Computed values

| Formula | Symmetry | Case | Theory | Remark | Result | expt. |
|---|---|---|---|---|---|---|
| double half-Heusler Ti2Ni2InSb | - | - | PBEsol | - | E_f -0.52 eV per atom | - |
| mercury oxide | P63mc, hexagonal | - | LDA+U | - | calculated energy gap 0.00 eV | HgO (montroydite, Pnma): band gap 1.9 eV |
| ZrZnCu4 | F-43m | - | PBEsol | without LO-TO splitting | highest Γ-point phonon frequency 352 1/cm | - |
| Ba2AuAs | R-3m, rhombohedral | - | AM05 | - | incompressibility 26 GPa | - |
| SnPbBe2SeTe3 | Pm, monoclinic | - | r²SCAN | - | harmonic average of the effective mass of holes over crystal directions 0.282 m_e | - |
| TiRuCoP2 | I-4m2, tetragonal | - | PET-OMat-S (machine-learned potential) | - | E_f -0.68 eV per atom | - |
| strontium zincate | Cmcm, orthorhombic | - | HISS | - | calculated energy gap 4.76 eV | SrZnO2 (Pnma): band gap 3.95 eV (nanostructure, optical absorption edge) |
| Ta3Nb5AlGaGe2 | P1, triclinic | - | r²SCAN | - | near-Fermi-level density of states (DOS, window half-width ≈ 0.4 eV) 0.626 states/eV per atom; highest Γ-point phonon frequency of the simulation cell 406.0 1/cm; mixing energy relative to Ta8AlGaGe2 and Nb8AlGaGe2 in the P422 structure -0.740 meV atom⁻¹ | - |
| Pt5Pd | Cmmm, orthorhombic | [001]–[100] shear strain: +1.5% | PBEsol | without LO-TO splitting | highest Γ-point phonon frequency 207 1/cm | - |
| La2Rh | P-3m1, trigonal | - | r²SCAN | - | average volume per atom 34.2 Å³/atom | - |
| NbIr3 | Pm-3m, cubic | ε_biax = +0.75% in the (001) plane | HSE06 | - | calculated energy gap 0.00 eV | - |
| Cs3Li3Sb2 | R-3m, rhombohedral | - | r²SCAN | - | effective mass of electrons 0.22 m_e | - |
| Hg5SSeTe3 | R3m, rhombohedral | - | PBEsol | - | average volume per atom 31.5 Å³/atom | - |
| Y2CSe | R-3m, rhombohedral | - | r²SCAN | - | average volume per atom 20.2 Å³/atom | - |
| ringwoodite (dimagnesium silicate) | - | ε_biax = -3.6% in the (001) plane | PBEsol | - | average volume per atom 9.0 Å³/atom | unstrained Mg2SiO4 (Fd-3m): volume 9.36 Å³/atom (diffraction) |
| CaPdAlSi2 | I-4m2, tetragonal | ε_biax = +3.6% in the (100) plane | HSE06 | - | average volume per atom 18.4 Å³/atom | - |
| Li2AuAs | Cmcm, orthorhombic | - | PET-MAD-S 1.6 (machine-learned potential) | - | E_f -0.64 eV per atom | - |
| Cs2SeI4 | I4/mmm, tetragonal | - | r²SCAN | - | volumetric mass density 3.826 g/cc; average nearest-neighbor distance 3.155 Å; cell parameter a 8.457 Å; lattice parameter c 10.35 Å; mean Cs-site bond distance (CN = 8) 3.956 Å | - |
| CaZn3Se3Te | R3m, rhombohedral | - | HSE06 | - | E_f -1.00 eV per atom | - |
| Ni3InAl2 | P4/mmm, tetragonal | - | LDA (VWN) | - | calculated energy gap 0.00 eV | - |
| HfSnO4 | Cmmm, orthorhombic | ε_biax = -0.5% in the (001) plane | PBEsol | - | average volume per atom 12.2 Å³/atom | - |
| SrAgP | P-6m2, hexagonal | - | r²SCAN | - | average volume per atom 23.6 Å³/atom | SrAgP (P63/mmc): volume 23.09 Å³/atom (diffraction) |
| CdZn3Se2Te2 | Cm | +1.2% biaxial strain in the (001) plane | HSE06 | - | calculated energy gap 1.45 eV | - |
| HfZrB2 | Amm2, orthorhombic | - | PBEsol | - | min. optical phonon freq. at Γ (imag. as negative) 194.6 1/cm; electron-phonon coupling constant λ 0.433; 300 K electron mean free path 4.366 nm | - |